- Sn8Bi2AsP3 [Pm]: r²SCAN density of states within about 0.4 eV of the Fermi level 0.350 states/eV per atom
- Y3Zn2Ga [P-3m1], (0001) biaxial strain, ε = +0.8%: r²SCAN density of states within about 0.2 eV of the Fermi level 0.733 states/eV per atom, energy relative to the unstrained cell 1.421 meV/atom, mean in-plane stress, positive in tension 1.249 GPa
- Eu4Sb2O [I4/mmm], (001) biaxial strain, ε = +1.6%: PBEsol spin polarisation near the Fermi level 98.40 %, largest spin moment on one atom 6.638 μB, energy relative to the unstrained cell 4.445 meV/atom, mean in-plane stress, positive in tension 1.780 GPa
- Pt4SnS6Se4 [P3m1], at 0.5 gigapascals: rev-vdW-DF2 volume 19.8 Å³/atom
- Ba2NiPtRu2Ge4 [P-4m2], ε_biax = +2.25% in the (001) plane, all other strains zero: r²SCAN (remark: doubtful) energy relative to the unstrained cell 12.80 meV/atom
- MgZnHg2Te4 [I-42m]: PBEsol volume 32.5 Å³/atom
- C6Cl2N2S4 [P21/c]: r2SCAN+D4 volume 16.8 Å³/atom; vs expt.: volume 16.90 Å³/atom (293 K, diffraction)
- columbite-type SnO2, -2.4% uniaxial deformation along [001]: HSE06 calculated band gap 3.29 eV; vs expt.: SnO2 (Pbcn): band gap 3.74 eV (film, optical transmission)